Computed values

When germanium tetrafluoride (GeF4) (C2/c, monoclinic) is calculated with rVV10 (remark: doubtful: two programs disagree under rVV10), the volume is 14 Å³/atom. In the lab, GeF4 (I-43m) shows a volume of 16.50 Å³/atom (diffraction).

When the lithium niobium vanadium sulfide Li2NbVS4 (P-6m2, hexagonal) is calculated with LDA, the bulk modulus is 94 GPa.

We ran HSE06 on Ge1 Ni1 O3 (R-3, rhombohedral) (R-3 order with 62% unlike pairs) (remark: not the ground state) and found that its density is 6.094 g/cm³, its mean distance to the nearest neighbour is 1.861 Å, its lattice constant a is 4.994 Å and its lattice constant c is 27.15 Å.

We ran PBEsol on Eu2 N2 O2 Si1 (P-3m1, trigonal) (on the lattice of Eu2CN2O2) and found that its density of states within about 0.2 eV of the Fermi level is 1.450 states/eV per atom, its spin polarisation near the Fermi level is 98.15 % and its largest spin moment on one atom is 5.982 μB.

We ran HSE06 on Ta2Pd4Hg3 intermetallic (C2/m, monoclinic) and found that its density of states within about 0.2 eV of the Fermi level is 0.331 states/eV per atom.

When Ta2NbAl5 intermetallic (I4/mmm, tetragonal) is calculated with PET-OMAD-S (machine-learned potential), the lowest optical phonon at the zone centre (negative if imaginary) is 107.2 cm⁻¹.

We ran PBEsol on Hg4ZnSeTe4 (I-4m2) (-1% biaxial strain in the (001) plane) and found that its calculated band gap is 0.0 eV.

We ran LDA on La4 P1 Se1 Te2 (P2/m, monoclinic) (on the lattice of La4PTe2S) and found that its density of states within about 0.2 eV of the Fermi level is 0.481 states/eV per atom.

When wolframite-type indium niobate (-2% biaxial strain in the (001) plane) is calculated with MGGAC, the calculated band gap is 4.2 eV.

When C38-type manganese aluminum germanide (-2.25% biaxial strain in the (001) plane) is calculated with PBEsol, the density of states within about 0.2 eV of the Fermi level is 0.506 states/eV per atom, the spin polarisation near the Fermi level is -28.13 %, the largest spin moment on one atom is 1.906 μB, the energy relative to the unstrained cell is 12.67 meV/atom and the mean in-plane stress, positive in tension is -6.506 GPa. As measured, unstrained MnAlGe (P4/nmm) has an ordered moment of 1.4 μB (powder, for Mn, neutron diffraction).

We ran PBEsol on chalcopyrite CuGaS2 (I-42d) and found that its bulk modulus is 87 GPa. Experiment gives it a bulk modulus of 96 GPa (chalcopyrite).

When Pd6HfGe4 (P-6m2) (on the lattice of Ni6HfGe4) is calculated with PET-OMat-S (machine-learned potential), the elastic constant C44 is 110.7 GPa, the Poisson's ratio (Hill average) is 0.407, the longitudinal speed of sound in a polycrystal is 6.181 km/s, the transverse speed of sound in a polycrystal is 2.443 km/s and the elastic Debye temperature is 347.9 K.

We ran MACE-MPA-0 (machine-learned potential) on Pt5NiZn4 (P4/mmm) and found that its energy of formation is -0.4 eV/atom.

When B4 Ga1 N2 P3 (R3m, rhombohedral) is calculated with r²SCAN+rVV10, the volume is 11 Å³/atom.

We ran r2SCAN on As1 Bi1 K4 Na2 (P-6m2, hexagonal) and found that its hole mass (harmonic mean over directions) is 0.438 m_e, its shear modulus (Hill average) is 10.27 GPa, its Young's modulus (Hill average) is 25.37 GPa, its elastic constant C11 is 32.95 GPa and its elastic constant C12 is 10.49 GPa.

When LuIn2Ga2N5 (Immm) is calculated with PBEsol, the mean electron mass is 0.11 m_e.